Simulation summary

Task: estimate the r2SCAN+U result for MgNiSnO4 (Imma).
Answer: net moment 0.0 μB per atom

Q: What does r2SCAN+U+rVV10 give for CrCl3 (C2/m, monoclinic)?
A: The net moment is 0.8 μB per atom.
Experiment gives CrCl3 (rhombohedral low-temperature phase, R-3) a saturation moment per atom of 0.75 μB (in a saturating field, 2 K, magnetization).

Task: estimate the r2SCAN+U result for Ba2FeScO6 (Fm-3m, cubic).
Answer: net moment 0.0 μB per atom

Task: estimate the r2SCAN+rVV10 result for CuCr2Te4 (Fd-3m, cubic).
Answer: net moment 0.8 μB per atom
Experiment gives CuCr2Te4 (Fd-3m) a saturation moment per atom of 0.71 μB (approximate value).

Task: estimate the r2SCAN+U result for ZnFeSn2O6 (P1).
Answer: net moment 0.0 μB per atom

Q: What does r2SCAN+U give for Y2AlVO6 (P21/c, monoclinic)?
A: The net moment is 0.0 μB per atom.

Q: What does r2SCAN+U give for NiCrO4 (Cmcm)?
A: The net moment is 0.0 μB per atom.

Task: estimate the r2SCAN+U result for CoTiO3 (R-3).
Answer: net moment 0.0 μB per atom

Task: estimate the r2SCAN+U+rVV10 result for CoCl2·2H2O (C2/m, monoclinic).
Answer: net moment 0.0 μB per atom
As measured, it has a saturation moment per atom of 0.3333 μB (in a saturating field, 4 K, magnetization).

Task: estimate the r2SCAN+U result for K3U2ZrO9 (P3m1, trigonal).
Answer: net moment 0.1 μB per atom

Q: What does DFT-r2SCAN give for Cu(BF4)F (C2/c, monoclinic)?
A: The net moment is 0.0 μB per atom.

Task: estimate the DFT-r2SCAN result for Ni3S2 (Cmcm).
Answer: net moment 0.0 μB per atom